Calculated properties

formula	symmetry	system	method	remark	result	experiment
YRu2Ga3	P6/mmm	-	HSE06	-	ΔEf -0.54 eV per atom	-
SrZn2O3	Immm	-	rigid-ion Morse (force field)	-	cell volume per atom 12.1 Å³/atom	-
ordered BaSn0.5Ge0.5	Amm2	ε_biax = +2.25% in the (001) plane	r2SCAN	without LO-TO splitting	highest optical phonon frequency at Γ 156 cm-1	-
AgCoP	F-43m	fixed RhCoP cell	r2SCAN+rVV10	-	D(E) averaged from about 0.2 eV below to about 0.2 eV above EF 0.398 states/eV per atom; average Fermi velocity 6.098 10⁵ m/s; spin polarization near the Fermi level 6.44 %; largest local spin magnetic moment μ_spin 1.140 Bohr magnetons	-
Ba2AlAsO6	Fm-3m	-	AM05	doubtful	harmonic mean of the directional hole effective masses 1.007 m₀	-
Os2O5	C2/m	-	MACE-MPA-0 (machine-learned potential)	-	ΔEf -1.03 eV per atom	-
Y2PtCu	Amm2	-	PBEsol	-	calculated bandgap energy 0.00 eV	-
Zn2InPN4	Pmn21	-	PBEsol	-	mean high-frequency relative permittivity 5.917; directionally averaged long-wavelength refractive index 2.433	-
Na2SnBr4	Cmmm	-	rev-vdW-DF2	-	calculated bandgap energy 2.67 eV	-
MgZn5Se2Te4	P3m1	-	DD-RSH-CAM	-	calculated bandgap energy 2.14 eV	-
beryllium selenide	P-3m1	-	LDA	-	cell volume per atom 17.5 Å³/atom	-
Na2TaNbO6	Imm2	-	MS0	-	me* 0.48 m₀	-
C4N6	Cmce	-	r2SCAN+D3(BJ)	doubtful	lattice constant a 6.521 angstrom	a = 6.675, b = 9.034, c = 9.428 Å (150 K, diffraction, on the paper's own axes)
MoAl5	R-3c	-	PBEsol	-	basal-plane ρe-ph at room temperature 20.60 μΩ·cm; 300 K lattice-scattering resistivity along c 20.31 μΩ·cm; EPC constant λ 0.299; electron MFP at room temperature 11.59 nm	-
W2SnSeS4Te	Cm	-	rVV10	-	ΔEf -0.39 eV per atom	-
Mg2SiGe2	Cm	-	BEEF-vdW	-	D(E) averaged from about 0.2 eV below to about 0.2 eV above EF 0.290 states/eV per atom	-
AuBGeO4	I-4	-	MACE-MPA-0+D3(BJ) (machine-learned potential)	without LO-TO splitting	highest optical phonon frequency at Γ 907 cm-1	-
chromium diboride	P63/mmc	-	HISS	-	cell volume per atom 7.4 Å³/atom	CrB2 (P6/mmm): volume = 7.82 Å³/atom (diffraction)
ordered Hf0.75Zr0.25Se2	P-3m1	at p = 4 GPa	rVV10	without LO-TO splitting	highest optical phonon frequency at Γ 261 cm-1	-
Ca4La3YZn4	Cm	-	r2SCAN	-	cell volume per atom 30.1 Å³/atom	-
MnIr3	P2/m	-	LDA	-	net magnetic moment μ 0.00 μ_B/atom	-
Fr2NbSeI5	I4mm	-	HSE06	-	calculated bandgap energy 1.52 eV	-
Ta3V3Se4	Amm2	-	vdW-DF3-opt1	-	cell volume per atom 17.7 Å³/atom	-
PbCaS2	R-3m	-	r2SCAN	-	calculated bandgap energy 2.16 eV	-